PET-MAD-S 1.6 (machine-learned potential) gives ZrRhIn (space group Amm2) a volume of 19 Å³/atom.

r2SCAN gives ThCr2Si2-type BaRh₂As₂ a volume of 21 Å³/atom.

r2SCAN+rVV10 predicts that Sc₃FeC₄ (space group Immm) has a volume of 11 Å³/atom. In the lab, Sc3FeC4 (Immm) shows a volume of 11.16 Å³/atom (293 K, diffraction).

rev-vdW-DF2 predicts that NbPtS₂Te₂ (space group P1) (remark: doubtful: it relaxed to a cell whose proportions differ from the given one's by over 8%) has a volume of 22 Å³/atom.

PBEsol predicts that DyPd₂In (space group Fm3̄m) has a volume of 19 Å³/atom. In experiments on it, the volume is 18.97 Å³/atom (diffraction).

rVV10 predicts that Nb₂AgF₁₂ (space group P1̄) has a volume of 15 Å³/atom.

HSE06 predicts that MgGaAs (space group C2) has a volume of 23 Å³/atom.

PBEsol predicts that Ti₂CuAlPt (space group Amm2) has a volume of 14 Å³/atom.

MACE-MPA-0 (machine-learned potential) predicts that Zr₆Co₄AgAu (space group I4/mmm) has a volume of 18 Å³/atom.

r2SCAN gives Cd₂SnPbPAs₃ (space group P1) a volume of 28 Å³/atom.

PBEsol predicts that CrMoPt₆ (space group P6̄m2) has a volume of 15 Å³/atom.

r2SCAN gives V₄MnMo₃ (space group Im3̄m) a volume of 14 Å³/atom.

r2SCAN predicts that SnSi₂Ge₃ (space group C2/m) has a volume of 24 Å³/atom.

r2SCAN gives SnGeTe₂ (space group Fdd2) a volume of 31 Å³/atom.

r2SCAN predicts that Ti₄Fe₅Ga (space group P4/mmm) has a volume of 12 Å³/atom.

r2SCAN+SOC gives half-Heusler HfRuSb a volume of 21 Å³/atom.